First-principles data

LDA predicts that InAgSeTe(11-20) surface in R3m (8.9 Å thick layer) (remark: doubtful: it includes the strain energy of another functional's geometry) has a specific surface energy of 0.29 J m⁻².
MACE-MPA-0 (machine-learned potential) predicts that In5NiRh4 in P4/mmm has a formation energy per atom of -0.37 eV/atom.
PBEsol gives La4Mg4N4SO3 in Cm (remark: doubtful) a hole effective mass (harmonic mean over directions) of 1.608 m_0.
LDA predicts that MgCaGe in P4/nmm (remark: doubtful: it includes the strain energy of another functional's geometry) has a formation energy per atom of -0.58 eV/atom.
SCAN0 predicts that Mo-site vanadium (site 1 of 2) in Mo2Zn3O9 in P2_1/m (substituted fraction x = 1/4) (remark: doubtful: a label or description may not fit the structure that was computed) has a theoretical max. energy gap near EF of 4.031 eV.
HSE06 gives NiCo3Yb2Si4 in C222 (remark: doubtful: it includes the strain energy of another functional's geometry) a formation energy per atom of -0.48 eV/atom.
HSE06 gives ordered TaPtAl0.25In0.75 in P-43m an atomic volume of 19.5 Å³/atom.
PBEsol predicts that Ni3CoFe in I4mm has a DOS near EF (about ±0.2 eV) of 1.138 states/eV per atom, a spin polarisation near the Fermi level of -66.08 %, a G_VRH of 98.36 GPa, a VRH-averaged elastic modulus E of 256.9 GPa, an elastic modulus C11 of 395.7 GPa and an elastic modulus C12 of 93.30 GPa.
r2SCAN+D3(BJ) gives the (010) surface of BaPdCl4 in Pbcn (12.4 Å film) a theoretical VBM–CBM gap of 1.60 eV.
PBEsol gives SbP5(001) surface in P2_1/m (5.4 Å thick layer) a specific surface energy of 0.42 J m⁻².
In the lab, In0.5Ga0.5N (alloy, wurtzite, P63mc) shows a band gap of 1.75 eV (film, 295 K, optical absorption). HLE16 gives the point defect V_N^× (site 3 of 5) in ordered In0.5Ga0.5N in Amm2 (supercell of 32 atoms) a theoretical max. energy gap near EF of 1.853 eV and a theoretical energy of the lowest unoccupied state relative to the highest occupied state of 0.000 eV.
HSE06+D3(BJ) gives a sheet of Ta2W2MoS10 in Cm (1 layer) an EA of 5.59 eV.
HSE06 gives the point defect Ge_P (site 4 of 8) in ordered In0.25Ga0.5Al0.25P in P1 (substituted fraction x = 1/16) a theoretical max. energy gap near EF of 0.896 eV and a theoretical energy of the lowest unoccupied state relative to the highest occupied state of 0.000 eV.
LDA gives tristrontium diarsenide (Sr3As2) in Immm a bulk modulus of 32 GPa.
HSE06 predicts that the (100) surface of YScAg4 in Cmmm (7.6 Å film) has a theoretical VBM–CBM gap of 0.00 eV.
PBEsol predicts that Cd3ZnMg2Se4Te2 in Cm has an atomic volume of 28.4 Å³/atom.
HSE06 predicts that the point defect Pt_Ni in NiRh5Ta2 in Pbam (substituted fraction x = 1/4) has a DOS near EF (about ±0.4 eV) of 0.461 states/eV per atom.
r2SCAN+D3(BJ) predicts that Pt3NbTaS2Se8 in Cm has a ρ of 8.091 g cm⁻³, an average nearest-neighbor distance ⟨dNN⟩ of 2.484 Å, a lattice parameter along the a axis of 22.22 Å, a length of lattice vector b of 3.589 Å, a unit cell dimension c of 8.344 Å and a cell angle beta (conventional cell) of 106.4 degrees.
N12 gives the point defect Cd_In in InY3O in Pm-3m (substituted fraction x = 1/8) a DOS near EF (about ±0.4 eV) of 0.555 states/eV per atom.
r2SCAN predicts that Ga substituting for Au (site 1 of 4) in Mg2Au9Zn in P4/mmm (1 in 18) (remark: doubtful) has a substitutional energy of 0.08 eV.
HSE06 predicts that ordered Mg0.4Cd0.2Zn0.4Se(100) surface in I-4m2 (6.2 Å thick layer) has a theoretical VBM–CBM gap of 2.71 eV.
mBEEF predicts that the point defect V_Sb^× (next to 3 Ga and 1 In) in GaIn2PSb2 in P3m1 (relative to the pure elements, supercell of 24 atoms) (remark: doubtful: it includes the strain energy of another functional's geometry) has a defect formation energy of 2.93 eV.
r2SCAN+rVV10 predicts that In2SnTe4 in C2/m has an atomic volume of 31.7 Å³/atom.
PBEsol gives the (11-20) surface of Nb4W2Mo3 in P-3m1 (6.8 Å film) a work function φ of 4.72 eV.